First-principles data

crystal	symmetry	case	measured	method	remark	result
cubic LaTiO3	Pm-3m	-2.4% biaxial strain in the (001) plane	-	r2SCAN meta-GGA	-	density of states within about 0.2 eV of the Fermi energy 0.383 states/eV per atom; average in-plane stress (tensile positive) -9.800 GPa
MnPSe3	-	ultrathin sheet, same cell size and shape as MnPS3	-	GGA-PBE	-	density of states within about 0.2 eV of the Fermi energy 0.378 states/eV per atom; spin polarization near E_F 56.56 %; highest spin magnetic moment among all atomic sites 3.989 μ_B
Fe6PdPt	P4/mmm, No. 123	-	-	GGA-PBE	-	density of states within about 0.2 eV of the Fermi energy 1.061 states/eV per atom; spin polarization near E_F -58.06 %; highest spin magnetic moment among all atomic sites 2.673 μ_B
NbMoCo2	Cmmm, No. 65	-	-	DFT-LDA	-	density of states within about 0.2 eV of the Fermi energy 0.928 states/eV per atom; average Fermi velocity 4.089 10⁵ m/s
Co	Fm-3m	-	Co (cubic close-packed (fcc), nanocrystalline, Fm-3m): ordered moment 1.8 μB (film, 21.6 nm, for Co, 300 K, SQUID magnetometry)	GGA-PBE	-	density of states within about 0.2 eV of the Fermi energy 1.192 states/eV per atom; spin polarization near E_F -74.48 %; highest spin magnetic moment among all atomic sites 1.642 μ_B; structural energy difference ΔE relative to the hcp phase 15.09 meV per atom
YIr2Si2	I4/mmm	at 6 GPa	-	r2SCAN meta-GGA	-	density of states within about 0.2 eV of the Fermi energy 0.310 states/eV per atom
ZrNi4Zn	F-43m	+0.8% biaxial strain in the (110) plane	-	GGA-PBEsol	-	density of states within about 0.2 eV of the Fermi energy 0.622 states/eV per atom; strain-induced change in total energy 1.548 meV per atom; average in-plane stress (tensile positive) 2.489 GPa
Ti4C3N	Pm-3m, No. 221	-	-	r2SCAN meta-GGA	-	density of states within about 0.2 eV of the Fermi energy 0.203 states/eV per atom; Hill-averaged shear modulus G_H 207.2 GPa; isotropic Young's modulus in the Voigt–Reuss–Hill (VRH) scheme 496.6 GPa; C11 552.9 GPa; C12 135.1 GPa; C44 206.1 GPa
TaNbCo6	P-6m2	-0.75% uniaxial strain along [11-20]	-	rSCAN	-	density of states within about 0.2 eV of the Fermi energy 0.856 states/eV per atom
nickeline (NiAs)	-	-	-	r2SCAN meta-GGA	-	density of states within about 0.2 eV of the Fermi energy 0.481 states/eV per atom
Pd4GeSi3	Pm	-	-	r2SCAN+rVV10	-	density of states within about 0.2 eV of the Fermi energy 0.230 states/eV per atom
FeCS3	R-3c, No. 167	-	-	revTPSS	-	density of states within about 0.2 eV of the Fermi energy 0.228 states/eV per atom
WMo	Imma, No. 74	initially C2/m	-	GGA-PBEsol	-	density of states within about 0.2 eV of the Fermi energy 0.531 states/eV per atom; energy difference ΔE with respect to the Imma phase 0.15 meV per atom
Nb3Ta3PtAl	R3, No. 146	same cell size and shape as Nb3Mo3PtAl	-	GGA-PBEsol	-	density of states within about 0.2 eV of the Fermi energy 1.262 states/eV per atom
Ru4RhCo3	Pmm2	-2% biaxial strain in the (001) plane	-	GGA-PBEsol	-	density of states within about 0.2 eV of the Fermi energy 1.183 states/eV per atom; spin polarization near E_F 2.05 %; highest spin magnetic moment among all atomic sites 0.855 μ_B; average in-plane stress (tensile positive) -12.40 GPa
gamma-TiAl	P4/mmm	+2.4% biaxial strain in the (100) plane	-	r2SCAN meta-GGA	-	density of states within about 0.2 eV of the Fermi energy 0.805 states/eV per atom; average Fermi velocity 4.060 10⁵ m/s; strain-induced change in total energy 13.07 meV per atom; average in-plane stress (tensile positive) 5.405 GPa
Ni2Pd2Si3Ge	Pm, No. 6	-	-	MS2	-	density of states within about 0.2 eV of the Fermi energy 0.300 states/eV per atom
VWN2	P-6m2, No. 187	-	-	SCAN	-	density of states within about 0.2 eV of the Fermi energy 0.485 states/eV per atom; average Fermi velocity 4.455 10⁵ m/s
Ni3Sn2Bi2	C2/m, No. 12	(001) in-plane biaxial strain of -1.5%	-	GGA-PBEsol	-	density of states within about 0.2 eV of the Fermi energy 0.455 states/eV per atom; strain-induced change in total energy 3.974 meV per atom; average in-plane stress (tensile positive) -2.260 GPa
1T-NbSe2	P-3m1	-1% biaxial strain in the (0001) plane	-	DFT-LDA	-	density of states within about 0.2 eV of the Fermi energy 0.534 states/eV per atom; average Fermi velocity 5.325 10⁵ m/s
KLaRu2O6	I-42m, No. 121	(001) in-plane biaxial strain of +0.75%	-	GGA-PBEsol	-	density of states within about 0.2 eV of the Fermi energy 0.775 states/eV per atom; spin polarization near E_F -15.66 %; highest spin magnetic moment among all atomic sites 0.474 μ_B
Sn5C3	Pm	at 3 GPa	-	r2SCAN meta-GGA	-	density of states within about 0.2 eV of the Fermi energy 0.319 states/eV per atom
Sn3As2	Pn-3m, No. 224	-	-	GGA-PBEsol	-	density of states within about 0.2 eV of the Fermi energy 0.341 states/eV per atom
Ru3Ir2Co	P-3m1, No. 164	-	-	PW91	-	density of states within about 0.2 eV of the Fermi energy 1.063 states/eV per atom; spin polarization near E_F -8.87 %; highest spin magnetic moment among all atomic sites 1.321 μ_B
Mn2P2S3Te3	-	ultrathin sheet, strained +1% along both in-plane axes	-	GGA-PBE	-	density of states within about 0.2 eV of the Fermi energy 0.361 states/eV per atom; spin polarization near E_F 52.51 %; highest spin magnetic moment among all atomic sites 3.909 μ_B
HfSe2	Fm-3m	-	-	optB88-vdW	doubtful	density of states within about 0.2 eV of the Fermi energy 0.271 states/eV per atom; average Fermi velocity 4.954 10⁵ m/s
Ni2CoPd	P4/mmm, No. 123	-	-	DFT-LDA	-	density of states within about 0.2 eV of the Fermi energy 1.166 states/eV per atom; average Fermi velocity 2.922 10⁵ m/s; spin polarization near E_F -64.01 %; highest spin magnetic moment among all atomic sites 1.777 μ_B
VSnSe4	P2/m, No. 10	-	-	r2SCAN+rVV10	-	density of states within about 0.2 eV of the Fermi energy 0.543 states/eV per atom; spin polarization near E_F 56.66 %; highest spin magnetic moment among all atomic sites 1.388 μ_B
CSi3	P-4m2, No. 115	+1.5% shear, axes [100] and [001]	-	GGA-PBEsol	-	density of states within about 0.2 eV of the Fermi energy 0.148 states/eV per atom; strain-induced change in total energy 1.111 meV per atom; τ 1.626 GPa
Mn3Pt3Ni2	P4mm, No. 99	-	-	DFT-LDA	not the ground state	density of states within about 0.2 eV of the Fermi energy 1.374 states/eV per atom; spin polarization near E_F -2.46 %; highest spin magnetic moment among all atomic sites 2.821 μ_B
W3Ag	P2/m, No. 10	(010) in-plane biaxial strain of +1%	-	AM05	-	density of states within about 0.2 eV of the Fermi energy 0.693 states/eV per atom; strain-induced change in total energy 4.394 meV per atom; average in-plane stress (tensile positive) 4.329 GPa
AuCuSn2	P-3m1, No. 164	uniaxial strain ∥ [1-100]: -1.5%	-	GGA-PBE	doubtful: the k-mesh, or the interpolation on it, may be too coarse	density of states within about 0.2 eV of the Fermi energy 0.342 states/eV per atom; average Fermi velocity 11.03 10⁵ m/s